| Compound | Space group | Case | Theory | Result | expt. |
|---|---|---|---|---|---|
| Ba2 Br1 K1 O6 | Fm-3m, cubic | - | r²SCAN | theoretical density 5.41 g/cm3; energy relative to competing phases 156 meV atom⁻¹; atomization energy per atom 3.83 eV/atom | - |
| La1 O6 Sb1 Si1 | P-31c, trigonal | - | r²SCAN | theoretical density 5.62 g/cm3; energy relative to competing phases 33 meV atom⁻¹; atomization energy per atom 5.83 eV/atom | - |
| ScN | Cmcm | - | GGA-PBE | volume per atom 13.4 A^3/atom | ScN (Fm-3m): volume 10.94 Å³/atom (diffraction) |
| lithium thiogallate (LiGaS2) | Pna21, orthorhombic | - | r2SCAN+D4 | calculated Eg 3.71 eV | optical gap 4.02 eV (at 80 K, from a Tauc plot of absorption, on a single crystal) |
| N1 S1 U1 | P4/nmm, tetragonal | compare: unasked | DFT-LDA | volume in the local-density approximation 14.74 A^3/atom; E_f (LDA) -1.654 eV/atom; highest LDA on-site magnetic moment 0.73 μ_B | - |
| Nb2CH | P3m1, trigonal | - | r²SCAN | E_form -0.56 eV/atom | - |
| Ag2 In1 Mg3 Sm3 | P-62m, hexagonal | - | GGA-PBE | E_form -0.29 eV/atom | - |
| Cr1 Fe1 La2 O7 Sr1 | P42nm, tetragonal | - | r2SCAN+U | max. atomic moment 3.82 μ_B; saturation magnetization 0.00 T; energy change from FM to the most stable non-FM ordering -154.3 meV per magnetic atom | - |
| Cd1 Mn1 O3 | Fd-3m, cubic | - | GGA-PBE | E_form -1.30 eV/atom | - |
| Mn1 N3 Th2 | Immm, orthorhombic | - | r²SCAN | calculated Eg 0.00 eV | - |
| Na2 O4 Sr1 Ti1 | I-42m, tetragonal | - | r2SCANh | volume per atom 14.0 A^3/atom | - |
| Gd3 Ir2 Rh1 Sn3 | P-62m, hexagonal | - | r²SCAN | net magnetization 0.00 μB/atom | - |
| As3 Gd4 Te1 | Pm-3m, cubic | - | r²SCAN | modulus of rigidity 50 GPa; elastic modulus (E) 123 GPa | - |
| Eu1 O6 Ta1 Ti1 | P312, trigonal | - | r²SCAN | calculated Eg 0.37 eV | - |
| AgAlSiTe4 | I-4 | - | r²SCAN | net magnetization 0.00 μB/atom | - |
| YPd2Sb | Fm-3m | (110) surface | r2SCAN+rVV10 | surface energy per unit area 1.18 J/m^2 | - |